DFT results

[optB86b-vdW] gahnite (ZnAl2O4): calculated E_gap = 4.0 eV
[CAM-B3LYP] cadmium scandium indium oxide Cd2ScIn3O8 [R-3m]: calculated E_gap = 6.0 eV
[mBEEF] ordered In0.25Al0.25Ga0.5Te0.25Se0.75 [Cm], (100) plane strained biaxially by -0.8%: calculated E_gap = 1.2 eV
[DFT-PBEsol] α-PbO2-type CaCl2: calculated E_gap = 5.5 eV [experiment: CaCl2 (Pnnm): band gap = 10.5 eV (single crystal, XPS and quantum yield)]
[DFT-r2SCAN] Mo [Im-3m], +1.6% biaxial strain in the (110) plane: calculated E_gap = 0.0 eV [experiment: unstrained Mo (Im-3m): band gap = 0 eV (a metal, no gap)]
[sX-LDA] ZnSiP2 [Pna2_1]: calculated E_gap = 1.9 eV [experiment: ZnSiP2 (I-42d): band gap = 2.2 eV (approximate value)]
[optB88-vdW] Ga4BAs5 [I-4m2], -1% [100] uniaxial strain: calculated E_gap = 0.4 eV
[DD-PBE0] GaAl5P6 [Pmm2], on the lattice of GaAl5As6: calculated E_gap = 2.4 eV
[PBEsol+SOC] PtAg4Sn [C2/m]: calculated E_gap = 0.0 eV
[SOGGA] intermetallic TiFeIrIn [F-43m]: calculated E_gap = 0.0 eV
[DD-r2SCANH] LiAl2NbO6 [R3]: calculated E_gap = 6.3 eV
[DFT-PBEsol] ordered In0.5Ga0.25Al0.25As [P-4m2]: calculated E_gap = 0.2 eV
[TPSSh] ordered Cs0.5Rb0.5HI2 [I422]: calculated E_gap = 4.7 eV
[DSH] Sc2Te2Se [Cc], shear strain of +3% between the [010] and [001] directions: calculated E_gap = 1.3 eV
[PBEsol+DMFT] intermetallic RuNi [Pmmn]: calculated E_gap = 0.0 eV
[DFT-HSE06] Ge2SnS2Te [P3m1]: calculated E_gap = 0.6 eV
[r2SCAN0] CsLi2TeBr [I4mm], on the lattice of CsLi2TeCl: calculated E_gap = 4.4 eV
[DFT-HSE06] magnesium calcium oxide MgCaO2 [R3m], P = 4 GPa: calculated E_gap = 4.8 eV
[rev-vdW-DF2] strontium calcium magnesium sulfide SrCaMgS3 [C2/c]: calculated E_gap = 2.5 eV
[AM05] RbAgSiF6 [P312]: calculated E_gap = 3.4 eV
[DFT-HSE06] barium silicide BaSi2 [C2/m]: calculated E_gap = 0.0 eV [experiment: BaSi2 (phase not stated): band gap = 1.3 eV (approximate value)]
[DFT (LDA)] HfPtS2Se2 [Cm] (remark: doubtful: the cells may differ in a second way, such as a distortion that only some of them made, so their differences needn't come from the stated change): calculated E_gap = 0.4 eV
[DFT (LDA)] KCdSbCl6 [P312]: calculated E_gap = 3.3 eV
[evGW0@r2SCAN] CsScSeTe [R3m]: calculated E_gap = 2.6 eV
[DFT-r2SCAN] TaZn3 [P-6m2]: calculated E_gap = 0.0 eV
[r2SCAN+D3(BJ)] Hf2ZrPbSe8 [P3m1]: calculated E_gap = 0.2 eV
[r2SCAN+rVV10] Ga4Al2P5Sb [P3m1] (remark: doubtful: the gap is so narrow that the bands may be crossed or inverted): calculated E_gap = 0.1 eV
[MS2] RbScTe2 [P63/mmc], -0.8% biaxial strain in the (0001) plane: calculated E_gap = 1.1 eV
[DFT-HSE06] beryllium cadmium oxide BeCdO2 [I-42d]: calculated E_gap = 2.9 eV
[TASK] zirconium sulfide ZrS2 [R-3m], P = 2 GPa: calculated E_gap = 1.2 eV [experiment: ZrS2 (C6, P-3m1) at ambient pressure: band gap = 1.68 eV (indirect)]
[DFT-r2SCAN] indium gallium zinc oxide InGaZnO4 [R3m], -3% (0001) biaxial strain, out-of-plane dimension fixed: calculated E_gap = 1.9 eV [experiment: unstrained InGaZnO4 (phase not stated): band gap = 3.4 eV]
[DFT-r2SCAN] LaMnCo2 [R-3m]: calculated E_gap = 0.0 eV